Computed values

BiGa2OF7 (space group Imm2)
functional: r2SCAN
remark: signs depend on the cell's orientation
electrooptic constant r33: 4.78 pm/V
electrooptic constant r42: 2.23 pm/V
electrooptic constant r13: 2.01 pm/V
electrooptic constant r23: 1.82 pm/V
electrooptic constant r51: 0.66 pm/V

HgMgTe2 (space group P-4m2)
functional: HSE06 + spin-orbit coupling
equilibrium electron-hole pair density of the undoped crystal at 600 K: 2e+14 cm^-3
equilibrium electron-hole pair density of the undoped crystal at 900 K: 1.7e+16 cm^-3

RbCO2N5 (space group Cc), holes
functional: r2SCAN + spin-orbit coupling
remark: The holes are so heavy that they may hop rather than move in bands, which the calculation assumes
S at carrier concentration 1e+18 cm⁻³ and T = 900 K: 916 μV/K
S at carrier concentration 1e+19 cm⁻³ and T = 900 K: 718 μV/K
S at carrier concentration 1e+20 cm⁻³ and T = 900 K: 519 μV/K
S at carrier concentration 1e+21 cm⁻³ and T = 900 K: 322 μV/K

N5Si3Y (space group P212121)
functional: r2SCAN
wavenumber of the most intense infrared band: 852 cm-1
integrated IR intensity (strongest peak): 1368 km/mol
infrared intensity sum: 11571 km/mol
highest polar longitudinal optical phonon frequency: 1247 cm-1

CuNa5O2S (space group P4/mmm)
functional: r2SCAN
V/N: 18 A^3/atom
experimental value: volume 18.84 Å³/atom (diffraction)

GaLi3O5Si (space group Pna21)
functional: r2SCAN
remark: signs depend on the cell's orientation
piezoelectric strain constant d15: -4.7 pC/N
piezoelectric strain constant d24: -4.5 pC/N
piezoelectric strain constant d31: -3.4 pC/N
piezoelectric strain constant d32: -4.3 pC/N
piezoelectric strain constant d33: 8.4 pC/N

Ag2Pd (space group C2/m)
functional: r2SCAN
high-energy cut-off of the phonon spectrum: 23 meV

Mo3S4Se2 (space group P3m1)
functional: r2SCAN+rVV10
energy above hull (E_hull): 20 meV/atom
cohesive energy per atom: 4.86 eV atom⁻¹
density: 5.44 g/cm3

AsIn2P (space group P-4m2)
functional: r2SCAN+rVV10 and r2SCAN
largest longitudinal piezoelectric stress constant: 0.03 C/m²
maximum longitudinal piezoelectric coefficient d33*: 0.3 pC/N
maximum shear piezoelectric response d_shear: 0.6 pC/N
absolute value of the hydrostatic piezoelectric charge coefficient: 0.0 pC/N
maximum longitudinal piezoelectric voltage coefficient g33*: 2.8 mV m/N
max. thickness-mode k²: 0.0 %

Ba2OP2Zn2 (space group C2/m)
functional: r2SCAN
V/N: 22 A^3/atom

Ca2InO6Rh (space group P21/c)
functional: r2SCAN
remark: without LO-TO splitting
maximum zone-center phonon frequency (no LO-TO splitting): 694 cm-1

Ca2GeMg2Si (space group P4mm)
functional: r2SCAN
first moment of the normalized phonon density of states: 188 cm-1
Debye temperature ΘD based on the mean phonon frequency ⟨ω⟩: 360 K
maximum phonon gap: 0 cm-1
zero-point energy (ZPE): 34.9 meV/atom
cV(298 K): 0.605 J g⁻¹ K⁻¹

lithium orthoantimonate (space group P2/c)
functional: r2SCAN
1D u_rms(Li) at 0 K: 0.088 Å
1D u_rms(Sb) at 0 K: 0.030 Å
1D u_rms(O) at 0 K: 0.055 Å

Ca2O4Ti (space group Fddd)
functional: r2SCAN
Fröhlich coupling constant α for electrons: 2.42
stabilisation energy of the electron polaron: 159 meV
electron polaron effective mass: 1.1 mₑ
mean energy of the longitudinal polar phonons: 64 meV

Na3OCl (space group Pm-3m)
functional: r2SCAN
static dielectric constant: 14

N6Ta5 (space group P63/mcm), 600 K
functional: r2SCAN
50% thermal conductivity accumulation frequency: 115 cm-1
90% thermal conductivity accumulation frequency: 194 cm-1

MoP (space group I41md)
functional: r2SCAN
high-energy cut-off of the phonon spectrum: 54 meV

AgCuAl2Se4 (space group I-42m)
functional: r2SCAN
mean energy of the longitudinal polar phonons: 39 meV

Al7Bi4FeO18 (space group P2)
functional: r2SCAN+U and HSE06
largest squared electromechanical coupling factor for thickness-shear vibration: 0.0 %
maximum clamped-film piezoelectric constant e31,f: 0.06 C/m²
maximum energy harvesting figure of merit: 0.04 GPa

Ni4ZnZr (space group F-43m)
functional: r2SCAN
αV/3 at room temperature: 10.6 10⁻⁶/K
average linear CTE (300–1000 K): 11.3 10⁻⁶/K
αL (full QHA, 300 K): 11.2 10⁻⁶/K
electronic contribution to the CTE: 0.1 10⁻⁶/K
Gruneisen constant at room temperature: 1.88
(∂P/∂T)_V at room temperature: 5.8 MPa/K

dirubidium peroxide (space group Immm), holes
functional: r2SCAN + spin-orbit coupling
S at carrier concentration 1e+18 cm⁻³ and T = 600 K: 727 μV/K
S at carrier concentration 1e+19 cm⁻³ and T = 600 K: 529 μV/K
S at carrier concentration 1e+20 cm⁻³ and T = 600 K: 333 μV/K
S at carrier concentration 1e+21 cm⁻³ and T = 600 K: 155 μV/K

CuO4PTl (space group C2/c), 300 K
functional: r2SCAN
median group speed of heat-carrying modes in the direction of poorest heat conduction: 1.1 km s⁻¹
median relaxation time τ of the heat carriers in the most thermally resistive direction: 7.7 ps

BaCu7K3S6 (space group C2/m)
functional: r2SCAN
remark: without LO-TO splitting
maximum zone-center phonon frequency (no LO-TO splitting): 384 cm-1

CZnZr3 (space group Cmcm)
functional: r2SCAN
phonon energy at 50% accumulation of the 77 K electrical resistivity: 14 meV